Compound	Symmetry	System	Theory	Remark	Result	expt.
cubic LiCu3	Pm-3m	-	mBEEF	-	D(E) averaged from about 0.2 eV below to about 0.2 eV above EF 0.331 states/eV per atom	-
orthorhombic TaNbCN	Imm2	in the TaMoCN lattice	LDA+SOC	-	D(E) averaged from about 0.2 eV below to about 0.2 eV above EF 0.556 states/eV per atom; mean carrier speed at the Fermi energy 3.309 10⁵ m/s	-
hexagonal In2Sb	P63/mmc	in the In2Bi lattice	DFT (PBEsol)	doubtful	D(E) averaged from about 0.2 eV below to about 0.2 eV above EF 0.379 states/eV per atom	-
YHf2N3	P-3m1	-2% uniaxial strain along [0001]	r2SCAN meta-GGA	-	D(E) averaged from about 0.2 eV below to about 0.2 eV above EF 0.241 states/eV per atom; strain energy 5.994 meV atom⁻¹; stress along the uniaxial loading direction (positive for tension) -7.722 GPa	-
SrIrZn	P-6m2	-	vdW-DF	-	D(E) averaged from about 0.2 eV below to about 0.2 eV above EF 0.377 states/eV per atom; mean carrier speed at the Fermi energy 6.096 10⁵ m/s	-
hexagonal Cr3N	P6322	-	HSE06 hybrid DFT	-	D(E) averaged from about 0.2 eV below to about 0.2 eV above EF 0.623 states/eV per atom	-
Ti4C2SbAs	P-6m2	-	HSE06 hybrid DFT	-	D(E) averaged from about 0.2 eV below to about 0.2 eV above EF 0.426 states/eV per atom	-
tetragonal Mg4RhCu	I422	-	DFT-LDA	-	D(E) averaged from about 0.2 eV below to about 0.2 eV above EF 0.243 states/eV per atom	-
cubic CaAgAl4	F-43m	-	mBEEF	doubtful	D(E) averaged from about 0.2 eV below to about 0.2 eV above EF 0.658 states/eV per atom	-
CoNi2Si6	P-3m1	-	SCAN	-	D(E) averaged from about 0.2 eV below to about 0.2 eV above EF 0.144 states/eV per atom	-
KMnF2Cl2	P4/mmm	-	HSE03	-	D(E) averaged from about 0.2 eV below to about 0.2 eV above EF 0.113 states/eV per atom; DOS spin polarization near EF 100 %; largest local magnetic moment (spin contribution) 3.751 μB	-
cubic BaPt4Cd	F-43m	biaxial ε∥ = +1%, (001) plane	DFT (PBEsol)	-	D(E) averaged from about 0.2 eV below to about 0.2 eV above EF 0.747 states/eV per atom; strain energy 2.175 meV atom⁻¹; average in-plane normal stress (+ tensile, − compressive) 1.785 GPa	-
Rh	P63/mmc	-	r2SCAN meta-GGA	-	D(E) averaged from about 0.2 eV below to about 0.2 eV above EF 1.440 states/eV per atom; mean carrier speed at the Fermi energy 4.296 10⁵ m/s; ħω_p (directional average) 8.292 eV; Drude plasma frequency for light polarized in the basal plane 8.211 eV; Drude plasma frequency for light polarized along c 8.450 eV; product of resistivity and electron mean free path, averaged over directions 4.005 10⁻¹⁶ Ω m²	Rh (Fm-3m): plasma energy = 4.16 eV (from infrared Drude fit, optical), product of resistivity and mean free path = 4.5 10⁻¹⁶ Ω m² (film, by Fuchs' model, Fuchs-Sondheimer fit of resistivity against thickness)
rhombohedral LaZnAuAg	R3m	-	r2SCAN+SOC	-	D(E) averaged from about 0.2 eV below to about 0.2 eV above EF 0.671 states/eV per atom; mean carrier speed at the Fermi energy 4.670 10⁵ m/s	-
In2GaTe3	P-3m1	-	DFT-LDA	-	D(E) averaged from about 0.2 eV below to about 0.2 eV above EF 0.398 states/eV per atom	-
orthorhombic Ni5Al3	Cmmm	biaxial ε∥ = +1%, (010) plane	r2SCAN+rVV10	-	D(E) averaged from about 0.2 eV below to about 0.2 eV above EF 0.461 states/eV per atom; strain energy 1.804 meV atom⁻¹; average in-plane normal stress (+ tensile, − compressive) 2.557 GPa	-
IrCoSi2	Pmn21	on the lattice of IrPdSi2	r2SCAN meta-GGA	-	D(E) averaged from about 0.2 eV below to about 0.2 eV above EF 0.754 states/eV per atom	-
cubic Ba2TiSnS6	Fm-3m	-	DFT (PBEsol)	-	D(E) averaged from about 0.2 eV below to about 0.2 eV above EF 0.206 states/eV per atom; G_Hill 34.87 GPa; Hill-averaged Young's modulus 89.89 GPa; C11 121.1 GPa; C12 45.85 GPa; C44 33.15 GPa	-
C54-TiSi2	-	+1.2% [001] uniaxial strain	r2SCAN meta-GGA	-	D(E) averaged from about 0.2 eV below to about 0.2 eV above EF 0.356 states/eV per atom; ħω_p (directional average) 5.304 eV; product of resistivity and electron mean free path, averaged over directions 11.94 10⁻¹⁶ Ω m²; stress along the uniaxial loading direction (positive for tension) 4.576 GPa	unstrained TiSi2 (Fddd): plasma energy = 4.2 eV (optical)
trigonal VSnS2Se2	P-3m1	-	r2SCAN+rVV10	-	D(E) averaged from about 0.2 eV below to about 0.2 eV above EF 0.279 states/eV per atom; DOS spin polarization near EF 84.89 %; largest local magnetic moment (spin contribution) 1.373 μB	-
trigonal ZrMo3CN3	P3m1	in the TiMo3CN3 lattice	OFR2	-	D(E) averaged from about 0.2 eV below to about 0.2 eV above EF 0.370 states/eV per atom	-
rhombohedral InGa2B2As5	R3m	in the InGa2B2P5 lattice	DFT (PBEsol)	-	D(E) averaged from about 0.2 eV below to about 0.2 eV above EF 0.110 states/eV per atom	-
Zr2Se	P63/mmc	-	revTPSS	-	D(E) averaged from about 0.2 eV below to about 0.2 eV above EF 0.517 states/eV per atom	-
Zr5Al	Cmmm	on the lattice of Zr5In	HSE06 hybrid DFT	doubtful: the average over energy may be far from the value at the Fermi level itself, and can even change the other way	D(E) averaged from about 0.2 eV below to about 0.2 eV above EF 0.895 states/eV per atom	-